Al4PAs3 [R3m] / MS-PBEl / electron effective mass: 0.33 m_e
tetragonal CuRu<sub>2</sub>Co [P4/mmm, No. 123] / DFT (PBEsol) / magnetic moment: 0.17 μB/atom
rhombohedral PdIrO<sub>2</sub> [R-3m, No. 166] / PET-OMAD-S (machine-learned potential) / volume: 12.4 Å³/atom
trigonal Zn<sub>2</sub>CdO<sub>3</sub> [P31m, No. 157] / hybrid DFT (HSE06) / theoretical smallest direct gap: 1.774 eV
CaIn4Bi2 [C2/m] / DFT (r2SCAN) / bulk modulus: 35 GPa
trigonal Sn<sub>2</sub>Zn<sub>2</sub>LaBa [P-3m1, No. 164] / hybrid DFT (HSE06) (remark: without LO-TO splitting) / highest zone-center phonon: 192 cm-1
hexagonal GaHf<sub>2</sub>N [P6<sub>3</sub>/mmc, No. 194], under uniaxial strain of +1.5% in the [1-100] direction, other dimensions fixed / DFT (PBEsol) (remark: doubtful) / density of states within about 0.2 eV of the Fermi level: 0.300 states/eV per atom
Be4ZnSe5 [I-4m2] / DFT (PBEsol) (remark: without LO-TO splitting) / highest zone-center phonon: 587 cm-1
Ni2As [Fm-3m] / DFT (r2SCAN) / density: 8.022 g/cm³ / mean distance to the nearest neighbour: 2.347 Å / lattice constant a: 5.420 Å / mean distance from the Ni site to its 4 nearest neighbours: 2.347 Å
hexagonal Y<sub>4</sub>C<sub>2</sub>SSe [P-6m2, No. 187] / hybrid DFT (HSE06) / formation energy: -1.42 eV/atom
Na2MgZrSe4 [P2/m], +1% biaxial strain in the (010) plane, other dimensions held / DFT (PBEsol) / energy relative to the unstrained cell: 1.393 meV/atom / mean in-plane stress, positive in tension: 0.962 GPa
tetragonal Zn<sub>2</sub>AuMg [I4/mmm, No. 139] / DFT (PBEsol) (remark: without LO-TO splitting) / highest zone-center phonon: 267 cm-1
In2AlBAs4 [Amm2], at 4 GPa / vdW-DF3-opt1 / volume: 21.6 Å³/atom
Al2S3 [Cm] / AFQMC / cohesive energy: 4.530 eV/atom [measured: Al2S3 (P61): cohesive energy 4.59 eV per atom (heats of formation)]
GeBi4Te7 [P-3m1], -3% biaxial strain in the (0001) plane, other dimensions held / DFT (LDA) / theoretical band gap: 0.41 eV [measured: unstrained GeBi4Te7 (P-3m1): band gap 0.21 eV (powder, temperature dependence of resistivity in the intrinsic region)]
orthorhombic BaO<sub>4</sub>Br<sub>2</sub> [Ccce, No. 68] / BLYP+D3(BJ) / bulk modulus: 28 GPa